{"compound": "ScInO₃", "space_group": "R3c", "system": "(11-20) surface, 8.1 Å thick film", "method": "BLYP", "ionization potential [eV]": 6.22}
{"compound": "yttrium orthotantalate", "space_group": "P2₁/c", "system": "(010) surface, 9.9 Å thick film", "method": "HSE06@PBE", "ionization potential [eV]": 8.59}
{"compound": "β-Ge3N4", "space_group": "P63/m", "system": "(0001) surface, 4.6 Å film", "method": "r2SCAN", "ionization potential [eV]": 6.32}
{"compound": "CdZn4SSe4", "space_group": "Imm2", "system": "(100) surface, 4.1 Å film", "method": "PBE", "ionization potential [eV]": 5.87}
{"compound": "TlAlSSe", "space_group": "R3m", "system": "(11-20) surface, 5.5 Å thick film", "method": "PBEsol", "ionization potential [eV]": 5.45}
{"compound": "Zn₂PBr", "space_group": "R3m", "system": "two-dimensional crystal, 2-layer slab", "method": "PBE+rVV10L", "ionization potential [eV]": 4.14}
{"compound": "BaSnS₂", "space_group": "P2₁/c", "system": "(010) surface, 18.0 Å thick film", "method": "PBE+D3", "ionization potential [eV]": 3.59}
{"compound": "SnSSe", "space_group": "I4₁md", "system": "(110) surface, 5.3 Å thick film", "method": "HSE06", "ionization potential [eV]": 6.05}
{"compound": "MgZnTe₂", "space_group": "P3m1", "system": "(11-20) surface, 6.6 Å thick film", "method": "PBEsol", "ionization potential [eV]": 5.60}
{"compound": "zinc blende ZnS", "space_group": "F-43m", "system": "(110) surface, 15.1 Å thick film", "measured": "ionisation energy 7.5 eV ((110) face, photoemission)", "method": "PBE0@PBE", "ionization potential [eV]": 7.26}
{"compound": "Ge₂SSe", "system": "neutral S-on-Se antisite (SSe) in a sheet, 36-atom supercell", "method": "LDA", "ionization potential [eV]": 4.65}
{"compound": "α-SnO", "space_group": "P4/nmm", "system": "sheet, 3 layers", "measured": "SnO (P4/nmm): ionisation energy 4.65 eV (film, p-type, measured in air, photoelectron spectroscopy in air)", "method": "PBE+D3", "ionization potential [eV]": 4.27}
{"compound": "Si₃C₂Ge", "space_group": "C222₁", "system": "(110) surface, 13.7 Å thick film", "method": "LDA", "ionization potential [eV]": 4.93}
{"compound": "cuprous chloride", "space_group": "P4₂/ncm", "system": "two-dimensional crystal, 4-layer slab", "method": "optB88-vdW", "ionization potential [eV]": 6.09}
{"compound": "Ba₂AgSb", "space_group": "Fm-3m", "system": "(110) surface, 14.8 Å thick film", "method": "revPBE+D3(BJ)", "ionization potential [eV]": 2.81}
{"compound": "Cs₃HF₂", "space_group": "Immm", "system": "(001) surface, 12.8 Å thick film", "method": "HSE06@PBE", "ionization potential [eV]": 3.91}